{"compound": "Al4InN5 (100)", "space_group": "#82", "system": "7.1 Å slab", "method": "HISS", "calculated smallest direct gap [eV]": 2.509, "experimental value": "Al0.8In0.2N (alloy, P63mc): band gap = 4.24 eV (film, along c, 300 K, spectroscopic ellipsometry)"}
{"compound": "GaPt2Ti2Sb", "space_group": "#122", "method": "HSE12s", "calculated smallest direct gap [eV]": 1.247}
{"compound": "K2GeF6 (110)", "space_group": "#225", "system": "8.7 Å slab", "method": "HISS", "calculated smallest direct gap [eV]": 9.641}
{"compound": "Al4GaAs2Sb3", "space_group": "#8", "method": "DFT (PBEsol)", "calculated smallest direct gap [eV]": 0.705}
{"compound": "HfLa2MgO6", "system": "film, in (11-20) orientation,, roughly 11 angstroms thick", "method": "r2SCAN meta-GGA", "calculated smallest direct gap [eV]": 4.368}
{"compound": "CuAuRb2Te2", "space_group": "#12", "method": "HSE06 hybrid DFT", "calculated smallest direct gap [eV]": 2.356}
{"compound": "Tl2ZnSnSe4", "space_group": "I-42m", "system": "(100) surface, 12.0 Å film", "method": "BEEF-vdW", "calculated smallest direct gap [eV]": 0.900}
{"compound": "ScYCSe (11-20)", "space_group": "#160", "system": "7.1 Å slab", "method": "r2SCAN meta-GGA", "calculated smallest direct gap [eV]": 1.432}
{"compound": "Ga4In2Te5Se", "space_group": "#8", "method": "HISS", "calculated smallest direct gap [eV]": 1.788, "harmonic average of the effective mass of holes over crystal directions [m0]": 0.391}
{"compound": "ScSe2", "space_group": "#2", "system": "2D slab, 2 ML", "method": "HSE06+D3", "calculated smallest direct gap [eV]": 2.677, "harmonic average of the effective mass of holes over crystal directions [m0]": 1.293}
{"compound": "CuAsSe2", "system": "(100) film, about 8 Å thick (on the ordered crystal's own axes)", "method": "HSE06 hybrid DFT", "calculated smallest direct gap [eV]": 1.191}
{"compound": "tetragonal BaO2", "space_group": "I4/mmm", "method": "DFT (PBEsol)", "calculated smallest direct gap [eV]": 2.096}
{"compound": "β-KBH4 (100)", "system": "4.6 Å slab", "method": "PBEsol+D3(BJ)", "calculated smallest direct gap [eV]": 6.071}
{"compound": "AcSbOSe2", "space_group": "#129", "system": "2D slab, 1L nanosheet", "method": "HSE06+D3(BJ)", "calculated smallest direct gap [eV]": 0.398}
{"compound": "In2CuAsSe2", "space_group": "#119", "method": "HSE06 hybrid DFT", "calculated smallest direct gap [eV]": 0.480}
{"compound": "MoLuO4Cl", "space_group": "#2", "method": "HISS+SOC", "calculated smallest direct gap [eV]": 5.131}
{"compound": "PbInBa2P", "system": "film, in (010) orientation,, film thickness ~10 Å, plane indexed on the ordered lattice, Al replacing the outermost In atoms", "method": "HSEsol", "calculated smallest direct gap [eV]": 0.546}
{"compound": "AcNaPo2 (11-20)", "space_group": "#166", "system": "7.2 Å slab", "method": "HSE06 hybrid DFT", "calculated smallest direct gap [eV]": 1.329}
{"compound": "ZnHg3S4 (010)", "space_group": "#8", "system": "8.1 Å slab", "method": "HSE06 hybrid DFT", "calculated smallest direct gap [eV]": 1.872}
{"compound": "ZnHg2STe2 (11-20)", "space_group": "#156", "system": "6.5 Å slab", "method": "HSE06 hybrid DFT", "calculated smallest direct gap [eV]": 1.758}
{"compound": "Pb3SeTe2 (010)", "space_group": "#59", "system": "9.5 Å slab", "method": "HSE06 hybrid DFT", "calculated smallest direct gap [eV]": 1.338}
{"compound": "Pb5Se2Te3", "space_group": "#166", "method": "HISS", "calculated smallest direct gap [eV]": 1.049}
{"compound": "RbBeI3", "space_group": "C2/m", "method": "r²SCAN+SOC", "calculated smallest direct gap [eV]": 4.384}
{"compound": "powellite (MoCaO4)", "system": "(001)-oriented surface, 5.7 Å slab", "method": "HSE06@PBE", "calculated smallest direct gap [eV]": 5.511, "experimental value": "bulk MoCaO4 (tetragonal scheelite, I41/a): band gap = 3.79 eV (powder, UV-vis diffuse reflectance)"}
{"compound": "NiS2", "space_group": "P21/c", "system": "sheet, 2 layers", "method": "optB88-vdW", "calculated smallest direct gap [eV]": 0.727}
{"compound": "ZnCd4SSe4 (11-20)", "space_group": "#160", "system": "8.4 Å slab", "method": "HSE06 hybrid DFT", "calculated smallest direct gap [eV]": 2.375}
{"compound": "Ba2CdAsBi (100)", "space_group": "#36", "system": "9.4 Å slab", "method": "SCAN", "calculated smallest direct gap [eV]": 0.463}
{"compound": "Cd4MgS3Te2", "space_group": "#119", "method": "HSE12s", "calculated smallest direct gap [eV]": 1.775}
{"compound": "Ag5F4Br (100)", "space_group": "#87", "system": "3.9 Å slab", "method": "WC", "calculated smallest direct gap [eV]": 1.083}
{"compound": "Ga2TeS", "space_group": "#12", "system": "2D slab, 2 ML", "method": "HISS", "calculated smallest direct gap [eV]": 2.155, "harmonic average of the effective mass of holes over crystal directions [m0]": 2.506}
{"compound": "GaBNP", "space_group": "#156", "method": "MS0", "calculated smallest direct gap [eV]": 0.872}
{"compound": "Au2Sr2PAs (11-20)", "space_group": "#187", "system": "4.4 Å slab", "method": "DFT (PBEsol)", "calculated smallest direct gap [eV]": 0.815}